Simulation summary

With vdW-DF2, we obtain for PdPtNi2Sn4 (P4mm) a volume of 21.5 Å^3/atom. With DFT-PBEsol, we obtain for Y3MnAl3SiGe (P-6, #174) a volume of 18.9 Å^3/atom. Calculations on Ga2Mg5Bi (I4/mmm) with DFT-r2SCAN yield a volume of 21.4 Å^3/atom. Calculations on CrIr (Pmma, #51) with SevenNet-l3i5 (machine-learned potential) yield a volume of 13.1 Å^3/atom. Calculations on Hf5Zr2N2 (C2/m, #12) with DFT-r2SCAN yield a volume of 18.2 Å^3/atom. With SevenNet-l3i5 (machine-learned potential), we obtain for BaGaF5 (C2/c, #15) a volume of 17.8 Å^3/atom. Measurements on BaGaF5 (P212121) find a volume of 14.02 Å³/atom (diffraction). With DFT-HSE06, we obtain for MgPb2Sn2Se5 (Imm2) a volume of 26.9 Å^3/atom. With DFT-PBEsol, we obtain for Pt5Cu6Zn (Immm, #71) a volume of 13.1 Å^3/atom. Calculations on BaAuO2 (R-3m, #166) with SevenNet-l3i5 (machine-learned potential) yield a volume of 23.8 Å^3/atom. With Stillinger-Weber (force field), we obtain for cadmium sulfide (P42/mnm, #136) a volume of 27.3 Å^3/atom. Experimentally, CdS (F-43m) has a volume of 24.81 Å³/atom (diffraction). With DFT-PBEsol, we obtain for V3Mo2 (R-3m, #166) a volume of 13.8 Å^3/atom. With DFT-PBEsol, we obtain for Am4As3P (Pm-3m, #221) a volume of 24.0 Å^3/atom. Calculations on ScHfAg (Pnma, #62) with r2SCAN+SOC yield a volume of 20.8 Å^3/atom. With Stillinger-Weber (force field), we obtain for Cd2Hg2STe3 (R3m, #160) a volume of 31.4 Å^3/atom. Calculations on Pb2MgCdSn2Se6 (C2) with DFT-r2SCAN yield a volume of 26.4 Å^3/atom. Calculations on Hf2SnS5Se (Cm, #8) with r2SCAN+D3(BJ) yield a volume of 23.2 Å^3/atom. Calculations on Co4Zn (I4/m) with MACE-MPA-0 (machine-learned potential) yield a volume of 11.5 Å^3/atom. Calculations on Lu3NiGa2In3 (P-62m, #189) with PET-OMat-S (machine-learned potential) yield a volume of 20.9 Å^3/atom. With DFT-r2SCAN, we obtain for MgYRh2Sn2 (C2/m, #12) a volume of 20.1 Å^3/atom. Calculations on Pt3Sn (P63/mmc) with PET-OMat-S (machine-learned potential) yield a volume of 16.7 Å^3/atom. In experiments on Pt3Sn (Pm-3m), the volume is 16.00 Å³/atom (diffraction). Calculations on ZrTiAg8 (C2/m, #12) with DFT-HSE06 yield a volume of 17.8 Å^3/atom. With DFT-PBEsol, we obtain for MnFe2Ni3 (Amm2) a volume of 10.9 Å^3/atom. Calculations on Co8Pt3 (C2/m, #12) with DFT-PBEsol yield a volume of 11.8 Å^3/atom. With SevenNet-l3i5 (machine-learned potential), we obtain for Cs2Ga2AsPO (Cm, #8) a volume of 27.4 Å^3/atom.